KCr4O8 (I4/m): theory against experiment

Lattice constant c. Experiment gives 2.93 Å. Calculations give 3.001 Å with PBE+U and 2.937 Å with DFT-r2SCAN.

Curie temperature. In the lab it is 180 K (hollandite). Calculations give 516 K with DFT-r2SCAN.

Net moment. Measurements give 0.68 μB (saturation moment per atom). Calculations give 0.692 μB/atom with r2SCAN+U, 0.692 μB/atom with r2SCAN+rVV10, 0.692 μB/atom with DFT-PBEsol, 0.692 μB/atom with DFT-r2SCAN and 0.692 μB/atom with PBE+U.

Lattice constant a. Measurements give 9.76 Å. Calculations give 9.745 Å with DFT-r2SCAN and 9.941 Å with PBE+U.